DFT results

Calculations on MgHfO3 (magnesium hafnate) (P4mm) with DFT-PBEsol (remark: doubtful: it includes the strain energy of another functional's geometry) yield a heat of formation of -3.0 eV atom⁻¹. Calculations on Ti4TaC5 (R-3m) with DFT-PBEsol (remark: doubtful: it includes the strain energy of another functional's geometry) yield a heat of formation of -0.9 eV atom⁻¹. Calculations on AgCu5Sn2 (Pm) (+1% biaxial strain in the (100) plane) with DFT-PBEsol yield a length of lattice vector a of 7.254 Å, a b lattice parameter of 4.346 Å, a unit-cell parameter c of 7.553 Å, a volumetric mass density of 9.336 g/cm³, an avg. NN distance rNN of 2.622 Å and a shortest bond length from Sn to its first coordination sphere of 2.664 Å. With MACE-MPA-0 (machine-learned potential), we obtain for CaSnMoO6 (P312) a volume of 14 Å³/atom. With DFT-PBEsol, we obtain for HfO2 (hafnium dioxide) (P4_2/nmc) ((001) biaxial strain, ε = -1.2%) a volume of 11 Å³/atom. Measurements on unstrained HfO2 (P21/c) find a volume of 11.53 Å³/atom (diffraction). With DFT-PBE, we obtain for ScSi2NbO8 (I-4m2) ((001) biaxial strain, ε = +1.2%) a length of lattice vector a of 6.629 Å, a unit-cell parameter c of 5.924 Å, a volumetric mass density of 4.109 g/cm³, an avg. NN distance rNN of 1.727 Å, a shortest bond length from Nb to its first coordination sphere of 2.087 Å and a longest Nb bond length in the first coordination shell of 2.184 Å. Calculations on a free-standing 2D crystal of HfS2 (hafnium disulphide) (under an in-plane biaxial strain of -1.5%) with DFT-r2SCAN yield an EA of 5.1 eV. With DFT-HSE06, we obtain for Al2NP (Ima2) (remark: doubtful: it includes the strain energy of another functional's geometry) a ΔE vs. R3m order of -30.72 meV/atom. Calculations on HfZrGeO6 (P3m1) with SevenNet-0 (machine-learned potential) yield a lowest Γ-point phonon frequency excluding acoustic modes (imaginary reported as negative) of -153.8 cm-1. Calculations on LaNi2Si2 (I4/mmm) with PET-OMat-S (machine-learned potential) yield a volume of 16 Å³/atom. With DFT-PBEsol, we obtain for orthorhombic tridymite (SiO2) (C2221) (+2% biaxial strain in the (001) plane) an electron band mass of 0.55 m_0. Experiment gives SiO2 (amorphous) an electron mass of 0.5 m_e (film, tunnelling effective mass, thermally grown thin oxide, Fowler-Nordheim tunnelling). With DFT-PBE, we obtain for Zn3InGaO6 (R3m) an orientationally averaged effective hole mass (harmonic average) of 0.975 m_0. Calculations on PdNiGe2 (Pmn2_1) with DFT-PBE yield a density of states within about 0.2 eV of the Fermi energy of 0.262 states/eV per atom. Calculations on NbWV2O8 (P2/m) (-0.75% uniaxial deformation along [100]) with DFT-PBE yield a longest O bond length in the first coordination shell of 2.031 Å and an average transverse strain of 0.283 %. With DFT-PBE, we obtain for CrReS6 (P4/m) (at 5 GPa) a calculated band-gap energy of 0.0 eV. With PET-OMat-S (machine-learned potential), we obtain for Sn3CGe2 (I-4m2) a GH of 31.32 GPa, an isotropic Young's modulus in the Voigt–Reuss–Hill (VRH) scheme of 79.62 GPa, a c11 of 101.5 GPa, a c12 of 32.79 GPa, a c13 of 42.78 GPa and a c33 of 82.24 GPa. With PET-OMat-S (machine-learned potential), we obtain for ScHfCo2 (P4/mmm) (P4/mmm order with 67% unlike pairs) a GH of 60.11 GPa, an isotropic Young's modulus in the Voigt–Reuss–Hill (VRH) scheme of 155.9 GPa, a highest Γ-point phonon frequency of the simulation cell of 273.2 cm-1, a ΔE vs. Fm-3m order of -3.317 meV/atom, a Hill-averaged Poisson ratio of 0.297 and a longitudinal wave speed cL in a polycrystal of 4.774 km s⁻¹. Calculations on Cs2Pb2Cl3Br3 (P-4m2) (pressure: 2 GPa) with PBE+D3 yield an electron band mass of 0.18 m_0. With r2SCAN+rVV10, we obtain for CuGeO2 (P4/nmm) a density of states within about 0.2 eV of the Fermi energy of 0.256 states/eV per atom. Calculations on Na2MgC2O6 (R-3) with DFT-PBE yield a length of lattice vector a of 4.993 Å, a unit-cell parameter c of 16.61 Å, a volumetric mass density of 2.644 g/cm³, an avg. NN distance rNN of 1.564 Å, a shortest bond length from Na to its first coordination sphere of 2.350 Å and a longest Na bond length in the first coordination shell of 2.350 Å. When it is measured, a = 4.942, c = 16.406 Å (diffraction) and the density is 2.737 g/cm³ (eitelite). Calculations on W2Al (P42/mnm) with MACE-MPA-0 (machine-learned potential) yield a c44 of 82.33 GPa. With DFT-HSE06, we obtain for a free-standing 2D crystal of Zn2SSe (remark: doubtful) a valence band maximum below the vacuum level of 5.2 eV. With DFT-PBE, we obtain for Al4PAs2Sb (Cm) an average Al-site bond length (4 nearest neighbors) of 2.512 Å. Calculations on Ga2SbCl (P-6m2) with DFT (LDA) yield a density of states within about 0.2 eV of the Fermi energy of 0.250 states/eV per atom.